compound	symmetry	system	theory	remark	result	experiment
MgZnAl4O8	F-43m	-	PBEsol	-	shear modulus (VRH average) 101.5 GPa; aggregate Young's modulus Y (VRH) 260.0 GPa; C$_{11}$ 280.3 GPa; C$_{12}$ 155.7 GPa; C$_{44}$ 140.8 GPa	-
Fe3Co2Ni	P4/mmm	-	EAM (force field)	-	bulk modulus B 166 GPa	-
ordered Si$_{2.5}$Ge$_{0.5}$N$_4$	Pm, monoclinic	ε$_{biax}$ = +1.5% in the (001) plane	PBE	-	conduction-band effective mass 0.45 m_e	-
Ge$_2$SbS$_2$I$_3$	Cmcm, orthorhombic	at 2 GPa	rev-vdW-DF2	-	conduction-band effective mass 0.21 m_e	-
TiY2Ge2	P4/mbm	-	PBE	-	mean atomic volume 22 A^3/atom	-
WVSeTe$_3$	P3m1, trigonal	ε$_{biax}$ = -1.2% in the (0001) plane	rev-vdW-DF2	-	total magnetic moment per atom 0.1 μB per atom	-
ordered Hf$_{0.5}$Ti$_{0.5}$Ge	Pmma, orthorhombic	[001] axis strained by -3.6%, remaining dimensions unchanged	PBEsol	doubtful	strain energy 10.37 meV per atom	-
hcp Ru	P63/mmc	-	optB88-vdW	-	mean atomic volume 14 A^3/atom	volume 13.57 Å³/atom (diffraction)
ordered SnCdSe$_{1.5}$Te$_{0.5}$	Pmmm, orthorhombic	ε$_{biax}$ = +1.5% in the (001) plane	PBE	-	mean atomic volume 27 A^3/atom	-
PdNi$_3$Si$_4$	Pm, monoclinic	ε$_{biax}$ = -3% in the (001) plane	GFN1-xTB (tight binding)	doubtful: it relaxed to a cell whose proportions differ from the given one's by over 8%	mean atomic volume 14 A^3/atom	-
TiTaAl6	Cmmm	-	EAM (force field)	-	bulk modulus B 96 GPa	-
anti-NiAs-type niobium(III) nitride	-	-	r2SCAN	-	Debye characteristic temperature from elastic data 757.4 K	NbN (hexagonal epsilon-NbN, P63/mmc): Debye temperature 738 K (ceramic, 300 K, from elastic constants, ultrasonic interferometry)